Calculated properties

Sc3ZnO (Pm-3m) was studied in r2SCAN, where its lattice parameter a equals 4.346 Å, its calculated density equals 4.374 g/cm³, its average nearest-neighbor distance ⟨d_NN⟩ equals 2.353 Å and its average distance between O and its 6 nearest neighbours equals 2.173 Å.

Within PBEsol, half-Heusler ErPdSb is found to have a lattice parameter a of 6.515 Å, a calculated density of 9.498 g/cm³, an average nearest-neighbor distance ⟨d_NN⟩ of 2.821 Å and an average distance between Sb and its 4 nearest neighbours of 2.821 Å. As measured, it has a = 6.472 Å (single crystal, single-crystal X-ray diffraction).

BaSrGa2Al2 (P4mm) was studied in r2SCAN, where its lattice parameter a equals 4.440 Å, its c-axis length equals 8.053 Å, its calculated density equals 4.375 g/cm³, its average nearest-neighbor distance ⟨d_NN⟩ equals 2.912 Å and its average distance between Ga and its 4 nearest neighbours equals 2.722 Å.

GeSb2S4 (No. 166) (biaxially strained by -1% in the (0001) plane) was studied in r2SCAN+rVV10, where its lattice parameter a equals 3.826 Å, its c-axis length equals 37.62 Å, its calculated density equals 4.641 g/cm³, its average nearest-neighbor distance ⟨d_NN⟩ equals 2.663 Å, its distance from germanium to the closest atom in its first coordination shell equals 2.690 Å and its largest Ge–ligand distance in the first coordination shell equals 2.690 Å.

Within r2SCAN, RbScSe2 (No. 166) is found to have a lattice parameter a of 4.024 Å, a c-axis length of 23.67 Å, a calculated density of 4.328 g/cm³ and an average nearest-neighbor distance ⟨d_NN⟩ of 2.911 Å.

chalcopyrite zinc silicon diphosphide (at 5 GPa) was studied in r2SCAN, where its lattice parameter a equals 5.290 Å, its c-axis length equals 10.31 Å, its calculated density equals 3.579 g/cm³, its average nearest-neighbor distance ⟨d_NN⟩ equals 2.249 Å, its distance from zinc to the closest atom in its first coordination shell equals 2.319 Å and its largest Zn–ligand distance in the first coordination shell equals 2.319 Å. In the lab, ZnSiP2 (chalcopyrite, I-42d) at ambient pressure shows a = 5.4, c = 10.441 Å (298 K) and a density of 3.391 g/cm³ (X-ray).

Within r2SCAN, hcp Ru (P63/mmc) is found to have a lattice parameter a of 2.706 Å, a c-axis length of 4.272 Å, a calculated density of 12.39 g/cm³, an average nearest-neighbor distance ⟨d_NN⟩ of 2.646 Å and an average distance between Ru and its 12 nearest neighbours of 2.676 Å. In experiments on it, a = 2.706, c = 4.282 Å (polycrystal, X-ray diffraction) and the density is 12.3 g/cm³ (hexagonal, 298 K).

Within HSE06, MgCd3Zn2Se6 (No. 156) (biaxially strained by +2.4% in the (11-20) plane) is found to have a lattice parameter a of 4.266 Å, a c-axis length of 21.27 Å, a calculated density of 4.899 g/cm³, an average nearest-neighbor distance ⟨d_NN⟩ of 2.583 Å, a distance from selenium to the closest atom in its first coordination shell of 2.501 Å and a largest Se–ligand distance in the first coordination shell of 2.695 Å.

ordered GdCoSi2.5Ge0.5 (No. 38) was studied in PBEsol, where its lattice parameter a equals 5.735 Å, its unit-cell edge length b equals 5.728 Å, its c-axis length equals 9.527 Å, its calculated density equals 6.849 g/cm³ and its average nearest-neighbor distance ⟨d_NN⟩ equals 2.364 Å.

Within r2SCAN, CaCuO2 (No. 123) (biaxially strained by -0.8% in the (110) plane) is found to have a lattice parameter a of 3.824 Å, a c-axis length of 3.139 Å, a calculated density of 4.906 g/cm³, an average nearest-neighbor distance ⟨d_NN⟩ of 2.053 Å, a distance from copper to the closest atom in its first coordination shell of 1.912 Å and a largest Cu–ligand distance in the first coordination shell of 1.912 Å. As measured, unstrained CaCuO2 (tetragonal, P4/mmm) has a = 3.85, c = 3.16 Å.

strontium thioaluminate (SrAl2S4) (No. 97) (biaxially strained by -0.8% in the (110) plane) was studied in r2SCAN, where its lattice parameter a equals 7.486 Å, its c-axis length equals 5.848 Å, its calculated density equals 2.735 g/cm³, its average nearest-neighbor distance ⟨d_NN⟩ equals 2.382 Å, its distance from strontium to the closest atom in its first coordination shell equals 3.153 Å and its largest Sr–ligand distance in the first coordination shell equals 3.174 Å.

Within r2SCAN, K2Mg3SiP4 (C222) is found to have a lattice parameter a of 5.899 Å, a unit-cell edge length b of 13.87 Å, a c-axis length of 5.910 Å, a calculated density of 2.081 g/cm³ and an average nearest-neighbor distance ⟨d_NN⟩ of 2.616 Å.